Formula  Space group  Method  Incompressibility [GPa]  lab value
FeWO$_4$  Cmmm  r2SCAN+U  230  FeWO4 (P2/c): bulk modulus = 136 GPa (powder, high-pressure XRD to 20 GPa)
CoAs$_2$O$_6$  P$\bar{3}$1m  r2SCAN+U  169  -
Zr$_4$TaMoC$_2$N$_2$  Pmma  r2SCAN meta-GGA  236  -
ScV$_3$O$_9$  C2/m  r2SCAN+U  68  -